Calculated properties

BiGa2S4 (P4/nnc) by HSEsol → mean atomic volume 24.0 Å^3/atom
pyrite-type nickel diselenide (#205) by DFT-r2SCAN → mean atomic volume 18.3 Å^3/atom [observed: volume 17.65 Å³/atom (diffraction)]